Simulation summary

Calculations on hcp Pd (P63/mmc, #194) (+6.75% shear, axes [1-100] and [0001]) with MEAM (force field) yield a lowest zone-center optical phonon frequency (negative if imaginary) of 85.32 1/cm.
Calculations on SnBiSbS4 (I-4m2) with PBE yield a formation energy per atom of -0.2 eV/atom.
Calculations on orthorhombic HfO4Si (Imm2, #44) (cell parameters taken from GeSiO4) with TPSS yield an effective mass of electrons of 0.66 m_e.
With PBE, we obtain for antiperovskite AlCSc3 (cell parameters taken from Sc3GaC) (remark: doubtful) a density of states within about 0.2 eV of the Fermi energy of 0.200 states/eV per atom.
With PBE, we obtain for rhombohedral ordered In0.8Ga0.2Bi (R3m, #160) (+0.75% isotropic strain within the (0001) plane) a lattice parameter along the a axis of 4.828 angstrom, a c-axis lattice parameter of 58.37 angstrom, a theoretical density of 6.655 g/cc, an average nearest-neighbor distance of 2.923 angstrom, a shortest bond length from Bi to its first coordination sphere of 2.803 angstrom and a longest Bi–X distance (X = first-shell neighbor) of 2.971 angstrom.
With PET-MAD-S 1.6 (machine-learned potential), we obtain for rhombohedral ordered Cd0.5Zn0.5Te (R3m, #160) (remark: without LO-TO splitting) a maximum zone-center phonon frequency (no LO-TO splitting) of 175 1/cm.
Calculations on orthorhombic As2Ca2OSr2 (Cmm2, #35) (+2% isotropic strain within the (100) plane) with PET-OMAD-S (machine-learned potential) yield an average volume per atom of 25 Å3/atom.
Calculations on monoclinic titanium niobium nitride TiNbN2 (P2/m, #10) (-0.8% isotropic strain within the (001) plane) with LDA yield an average volume per atom of 10 Å3/atom.
Calculations on orthorhombic ordered SnS0.5Se0.5 (Amm2, #38) (at 0.5 GPa) with rVV10 yield an average volume per atom of 26 Å3/atom.
Calculations on trigonal Cd4SSe5Zn2 (P3m1, #156) ((0001) in-plane biaxial strain of -1.5%, no out-of-plane cell relaxation) with HSE06@PBE yield a calculated lowest direct bandgap of 1.526 eV.
Calculations on monoclinic ordered InP0.5As0.5 (Cm, #8) with HSE06 yield a calculated bandgap energy of 0.6 eV.
Calculations on monoclinic Al2BiSb (Pm, #6) (Pm chemical order, 56% hetero-pairs) with SCAN (remark: doubtful: it includes the strain energy of another functional's geometry) yield a formation energy per atom of -0.1 eV/atom.
With MACE-MPA-0 (machine-learned potential), we obtain for tetragonal yttrium scandium oxide YScO3 (I4/mcm, #140) a formation energy per atom of -3.5 eV/atom.
With SevenNet-l3i5 (machine-learned potential), we obtain for Cr3Pt (P63/mmc) (remark: without LO-TO splitting) a maximum zone-center phonon frequency (no LO-TO splitting) of 303 1/cm.
Calculations on a two-dimensional (2D) nanosheet of GeS with PBE (remark: doubtful: it relaxed to a cell whose proportions differ from the given one's by over 8%) yield an ionisation energy of 5.2 eV.
Calculations on SiC4 (R3m) (+2% biaxial strain in the (0001) plane) with MACE-MPA-0 (machine-learned potential) yield an elastic strain energy of 12.93 meV/atom and a direction-averaged in-plane stress σip (positive for tension) of 13.26 GPa.
With PBE, we obtain for TaNbN2 (P-6m2) (+1% uniaxial strain along [0001]) a lattice parameter along the a axis of 2.948 angstrom, a c-axis lattice parameter of 5.835 angstrom, a theoretical density of 11.42 g/cc, an average nearest-neighbor distance of 2.240 angstrom, a shortest bond length from N to its first coordination sphere of 2.239 angstrom and a longest N–X distance (X = first-shell neighbor) of 2.244 angstrom.
With Tersoff (force field), we obtain for zinc-blende Si0.5Ge0.5 (F-43m, #216) (-1.5% isotropic strain within the (001) plane) an average volume per atom of 21 Å3/atom.
When GaO4P (P3121) is measured, the band gap is 7.1 eV. Calculations on tetragonal GaO4P (I-4, #82) with PBE yield a calculated lowest direct bandgap of 4.857 eV.
With r2SCAN, we obtain for orthorhombic indium gallium antimonide In2GaSb3 (Imm2, #44) an average volume per atom of 33 Å3/atom.
With SCAN, we obtain for trigonal Ga2Ge2O5 (P-3m1, #164) (at 1.5 GPa) a calculated lowest direct bandgap of 1.179 eV.
Calculations on tetragonal ordered Hf0.75Zr0.25O2 (P-42m, #111) with PBEsol yield a lattice parameter along the a axis of 5.052 angstrom, a c-axis lattice parameter of 5.146 angstrom, a theoretical density of 9.543 g/cc and an average nearest-neighbor distance of 2.070 angstrom.
With LDA, we obtain for trigonal tungsten tantalum sulfide WTaS4 (P-3m1, #164) a calculated bandgap energy of 0.0 eV.
Calculations on AlB5N3P3 (Amm2) (at 1.5 GPa) with r2SCAN+rVV10 yield an average volume per atom of 12 Å3/atom.